Calculated properties

rhenium(VI) oxide (Pnna) was studied in GGA-PBE, where its formation energy equals -1.5 eV per atom. Measurements on ReO3 (Pm-3m) find a formation enthalpy of -147 kcal/mol (298 K).
BaCu2O3 (Fddd) was studied in r²SCAN, where its formation energy equals -1.5 eV per atom.
BiNa₃O₄ (C2/c) was studied in GGA-PBE, where its formation energy equals -1.4 eV per atom. In experiments on BiNa3O4 (P2/c), the formation enthalpy is -291 kcal/mol (298 K).
thallium cadmium triiodide (R3c) was studied in r2SCAN+rVV10, where its formation energy equals -0.7 eV per atom.
LiPd2GaO6 (C2) was studied in r²SCAN, where its formation energy equals -1.1 eV per atom.
Os7ZnB2 (P3m1) was studied in GGA-PBE, where its formation energy equals -0.1 eV per atom.
Within r²SCAN, BiZrSb (Pnma) is found to have a formation energy of -0.5 eV per atom.
Within r²SCAN, Al₄PtCe (Cmcm) is found to have a formation energy of -0.8 eV per atom.
Within HSE, CuSrN (I4/mmm) is found to have a formation energy of -0.4 eV per atom.
Within r²SCAN, CuEu₂LiN₂ (P4₂/mnm) is found to have a formation energy of -0.8 eV per atom.
Within r²SCAN, InTm (Pm-3m) is found to have a formation energy of -0.5 eV per atom.
Within r2SCAN+rVV10, MnHgCl₄ (R-3m) is found to have a formation energy of -1.2 eV per atom.
Within r²SCAN, Cs4Mg2MoP4 (P-42m) is found to have a formation energy of -0.6 eV per atom.
Within GGA-PBE, Pd₂BiO₄ (P4₂/mmc) is found to have a formation energy of -0.6 eV per atom.
CrY₂Rb₃O₆ (C2/m) was studied in r²SCAN, where its formation energy equals -2.6 eV per atom.
Tl₅Te₂Br (I4/mcm) was studied in r2SCAN+rVV10, where its formation energy equals -0.5 eV per atom. In the lab, it shows a formation enthalpy of -344.5 kJ/mol, or -0.4463 eV/atom (298 K, EMF).
Within r²SCAN, PdCs₂Sb₂ (P4/mmm) is found to have a formation energy of -0.5 eV per atom.
Within r2SCAN+rVV10, Zn(OH)2·H2O (Pc) is found to have a formation energy of -1.2 eV per atom.
AlPt (I4/m) was studied in r²SCAN, where its formation energy equals -0.8 eV per atom. In the lab, AlPt (P213) shows a formation enthalpy of -199.9 kJ/mol, or -1.036 eV/atom (quoted from the de Boer and Pretorius compilations).
HgPd₂Ge (Cmcm) was studied in r²SCAN, where its formation energy equals -0.3 eV per atom.
Ta₃Se₂ (P-3m1) was studied in r2SCAN+rVV10, where its formation energy equals -0.5 eV per atom.
Within r²SCAN, CaLaIr4 (F-43m) (no spin) is found to have a formation energy of -0.7 eV per atom.
Within r2SCAN+rVV10, PdBaCl₄ (I4/mcm) is found to have a formation energy of -1.8 eV per atom.
FeK₂O₃ (C2/c) was studied in r²SCAN, where its formation energy equals -1.7 eV per atom.
N₂S₃O₂ (P2₁) was studied in r2SCAN+D4, where its formation energy equals -0.1 eV per atom.
Within r2SCAN+rVV10, In₂ZnNa₂S₅ (C2/m) is found to have a formation energy of -1.0 eV per atom.
InNa₃Cl₆ (P6₃/mcm) was studied in r2SCAN+rVV10, where its formation energy equals -1.9 eV per atom.
Within r²SCAN, Fe₂CaOS₂ (Pmmn) is found to have a formation energy of -1.5 eV per atom.
Within r2SCAN+rVV10, SnCaSe₂ (R-3m) is found to have a formation energy of -1.3 eV per atom.
Within r²SCAN, CoZr₂Hf₆ (Amm2) is found to have a formation energy of 0.0 eV per atom.
GaInLa (P6₃/mmc) was studied in r²SCAN, where its formation energy equals -0.7 eV per atom.
HfLiRbF₆ (Cmcm) was studied in r²SCAN, where its formation energy equals -3.6 eV per atom.